Task: estimate the r2SCAN+D3(BJ) result for aluminum antimonide [F-43m].
Answer: mean atomic volume 29.1 Å^3/atom
When AlSb (F-43m) is measured, the volume is 28.86 Å³/atom (diffraction).